Calculated properties

Crystal  Symmetry  System  Method  Remark  Result  expt.
TaNbP2  C2  -1% biaxial strain in the (010) plane  PET-OMat-S (machine-learned potential)  -  cell volume per atom 15.9 Å³/atom  -
LuGaAl2O6  R3  -  DFT (PBE)  -  CBM effective mass 0.36 m_0  -
WSe2  -  atomically thin sheet, at the lattice parameters of WS2  DFT (PBE)  -  ionization energy 4.89 eV  -
CdMnTe2  P4/mmm  -  MACE-MPA-0 (machine-learned potential)  not the ground state  ΔH_f -0.18 eV per atom  -
Ta3NbN4O4  Cm  -2% biaxial strain in the (100) plane  DFT (PBE)  -  reciprocal of the direction-averaged inverse hole effective mass 1.165 m_0; elastic strain energy 11.45 meV/atom; mean in-plane stress (negative in compression) -6.518 GPa  -
MoWN2  P-6m2  at the lattice parameters of CrWN2  DFT (PBEsol)  -  DOS within ~0.2 eV of E_F 0.440 states/eV per atom; average v_F 7.264 10⁵ m/s  -
HfWSi  P3m1  -  r2SCAN meta-GGA  -  lowest Γ-point phonon frequency excluding acoustic modes (imaginary reported as negative) 109.4 cm-1  -
CdI2-type SnSe2  -  -2.25% [0001] uniaxial strain, lateral dimensions fixed  MACE-MPA-0+D3(BJ) (machine-learned potential)  -  elastic strain energy 0.953 meV/atom; σ_uniaxial (tensile > 0) -0.528 GPa  -
Ga5AlP6  Cm  -  PBE0@PBE  -  theoretical band gap 2.92 eV  -
CsMoF3  Pm-3m  -  PET-OMat-S (machine-learned potential)  -  cell volume per atom 19.4 Å³/atom  -
sylvite (KCl)  -  -  DFT (PBEsol)  -  ΔH_f -1.98 eV per atom  formation enthalpy = -436.5 kJ/mol (298 K)
BaSrF2Cl2  Imma  +0.5% uniaxial strain along [010]  DFT (PBE)  -  a-axis lattice constant 6.077 Å; length of lattice vector b 6.154 Å; cell length c 14.33 Å; mass density 4.138 g/cm3; mean distance to the closest neighbouring atom 2.767 Å; distance from barium to the closest atom in its first coordination shell 2.679 Å  -
A-type Y2O3  P-3m1  (11-20)-plane biaxial strain: +3%  DFT (PBE)  -  cell volume per atom 14.1 Å³/atom  unstrained Y2O3 (Ia-3): volume = 14.91 Å³/atom (diffraction)
Ba3ZrSn2O9  Cmmm  (001)-plane biaxial strain: -2.25%  DFT (PBE)  -  longest Ba–neighbour distance in the first coordination sphere 2.975 Å; lattice strain Δd/d_0 of the (001) planes 1.462 %  -
α-LiFePO4  -  -  PBE+D2  not the ground state  net spin moment 0.57 Bohr magnetons per atom  saturation moment per atom = 0.6286 μB (orthorhombic olivine, single crystal, in a saturating field, 5 K, pulsed-field magnetization)
FeCo2CSn  P4/mmm  -  DFT-LDA  -  net spin moment 0.00 Bohr magnetons per atom  -
ZrNiCu  P-62m  +1.5% uniaxial deformation along [1-100]  DFT (PBE)  -  cell volume per atom 15.2 Å³/atom  -
Se  P3121  -2.4% biaxial strain in the (0001) plane  HSE06@PBE  -  theoretical band gap 0.76 eV  unstrained Se (hexagonal selenium, P3121): band gap = 1.8 eV (quoted experimental value)
WMoS4  -  sheet, +0.5% biaxial strain in its plane  Stillinger-Weber (force field)  -  elastic strain energy 0.626 meV/atom; average in-plane stress (tensile positive) 0.703 N/m  -
SiGe  Imm2  -  GFN1-xTB (tight binding)  -  Hill-averaged shear modulus G_H 29.63 GPa; Young's modulus (Voigt–Reuss–Hill average) 78.09 GPa; Poisson's ratio (Voigt–Reuss–Hill average) 0.318; calculated Vickers hardness (empirical relation) 4.474 GPa; v_L (polycrystal) 5.677 km s⁻¹; transverse sound velocity v_t of the polycrystalline aggregate 2.934 km s⁻¹  -
CaSnO2  -  atomically thin sheet  DFT (PBE)  -  a-axis lattice constant 4.413 Å; length of lattice vector b 7.298 Å; mean distance to the closest neighbouring atom 2.157 Å; thickness d from the bottommost to the topmost atom 2.027 Å; distance from tin to the closest atom in its first coordination shell 2.115 Å; longest Sn–neighbour distance in the first coordination sphere 2.336 Å  -
Sr2OsO2S2  Imm2  -  MACE-MPA-0 (machine-learned potential)  -  ΔH_f -1.59 eV per atom  -
hollandite KRu4O8  -  +1% [001] uniaxial strain, lateral dimensions fixed  DFT (PBEsol)  -  DOS within ~0.4 eV of E_F 0.688 states/eV per atom  -
CdI2-type HfS2  -  (0001)-plane biaxial strain: +2.4%  PBE+D3(BJ)  without LO-TO splitting  highest optical phonon frequency at Γ 320 cm-1  unstrained HfS2 (1T, P-3m1): highest zone-centre phonon = 340.2 cm⁻¹ (300 K, Raman scattering)